Crystal, Space group, Case, Theory, Remark, Result, experiment
lanthanum iridium germanide LaIr3Ge2, "P6/mmm, #191", (10-11)-oriented surface, r2SCAN, -, work function φ 4.3 eV, -
potassium lithium ruthenium hydride K2LiRuH6, "P-3m1, #164", -, r2SCAN, -, B0 17 GPa, -
manganese bismuth telluride, "R-3m, #166", -, HSE06, -, calculated energy band gap 1.1 eV, "band gap = 0.17 eV (single crystal, 30 K, infrared interband onset)"
fluoranil, "P2_1/c, #14", -, HSE06, -, calculated energy band gap 2.7 eV, -
Nb-Mo-Al compound NbMoAl6, "P4/mmm, #123", -, r2SCAN, -, calculated energy band gap 0.0 eV, -
Pr-Cu-Ag compound Pr2Cu2Ag, "Cmmm, #65", -, r2SCAN, -, V/N 23 Å³/atom, -
Li2Zn(CO3)2, "R-3, #148", -, HSE06, -, calculated energy band gap 5.7 eV, -
Bi6Zn2Ru8O27, C2, -, r2SCAN, -, B0 136 GPa, -
Mg3O2(OH)2, "P-3m1, #164", -, r2SCAN+rVV10, -, V/N 8 Å³/atom, -
thorium aluminum silicide Th2Al3Si, "Pmm2, #25", -, r2SCAN, -, ΔHf -0.5 eV per atom, -
CaLaCoNbO6, "Pc, #7", -, r2SCAN, -, B0 159 GPa, -
V-Ga compound V8Ga, "R-3, #148", -, r2SCAN, -, B0 154 GPa, -
ordered V3W1.5Mo0.5, "P2_1/m, #11", -, PBEsol, -, shear modulus 54 GPa; Young modulus 151 GPa, -
Sr2(O2)F2, "C2/m, #12", -, TASK, -, calculated energy band gap 4.9 eV, -
ordered Sr0.5Ca0.5P, "P-62m, #189", -, r2SCAN, -, B0 52 GPa, -
HfSbTe, Immm, -, r2SCAN, -, shear modulus 54 GPa; Young modulus 132 GPa, -
half-Heusler ScPtSb (210), -, -, r2SCAN, -, E_surf 1.5 J m-2, -
MoZn3, Pm-3m, -, r2SCAN, -, crystallographic density Dx 8.66 g/cc; ΔE vs. competing phases -42 meV atom⁻¹; crystal binding energy relative to isolated atoms 2.59 eV per atom; Fermi-level density of states 0.21 per eV per atom, -
Mn-Fe-Co compound Mn5FeCo6, "Cmmm, #65", -, r2SCAN+DMFT at 600 K with a fixed double counting, -, relative DMFT spectral weight of the magnetic ions at the poorer gap edge (taken as 0 for no gap or a gap set by a wide band) 0.00 %; mean persistent Mn moment (DMFT) 3.13 μ_B, -
Ca2SbF, "Pmmn, #59", -, r2SCAN, -, shear modulus 26 GPa; Young modulus 67 GPa, -
Li2BaTe2, P-3m1, -, r2SCAN, -, shear modulus 18 GPa; Young modulus 44 GPa, -
mercuric sulfate, "F-43m, #216", -, HSE06, -, calculated smallest direct gap 3.83 eV, -
Sc-Mn-Sn compound ScMn6Sn6, "P6/mmm, #191", -, r2SCAN, the magnetic order is undecided, maximum on-site magnetic moment 3.57 μ_B; magnetisation μ0M 0.00 T; magnitude of the spin polarisation of the Fermi-level density of states 0.00 %; energetic preference for ferromagnetism over the lowest-lying alternative ordering -3 meV per magnetic atom, "ordered moment = 2.15 μB (for Mn, roughly, at 2 K, by neutron diffraction)"
magnesium gallium telluride Mg2Ga2Te5, "P-3m1, #164", -, r2SCAN+rVV10, -, total magnetic moment per atom 0.0 Bohr magnetons per atom, -
Cu12SnVAs2S16, "I-42m, #121", -, r2SCAN, -, ΔHf -0.4 eV per atom, -
titanium germanide Ti2Ge, "I4/mcm, #140", (101)-oriented surface, r2SCAN, -, E_surf 1.9 J m-2, -
Ruddlesden-Popper Ba3Zr2S7, "I4/mmm, #139", -, r2SCAN+rVV10, -, B0 67 GPa, -
zirconium niobium oxide Zr6Nb2O17, "C2, #5", -, r2SCAN, -, crystallographic density Dx 6.18 g/cc; ΔE vs. competing phases 20 meV atom⁻¹; crystal binding energy relative to isolated atoms 7.30 eV per atom, -
Hf6C5O, C2/m, -, r2SCAN, -, V/N 12 Å³/atom, -
LuBi(BO3)2, "R-3, #148", -, G₀W₀@r2SCAN, -, minimum direct G0W0 band gap (r2SCAN starting point) 6.09 eV; smallest vertical gap minus band gap by single-shot GW on r2SCAN orbitals 0.17 eV, -
MgSnF6, R-3, -, r2SCAN, -, B0 22 GPa, -
Y-Cd-Tl compound YCdTl, "P6_3mc, #186", -, r2SCAN, -, ΔHf -0.4 eV per atom, -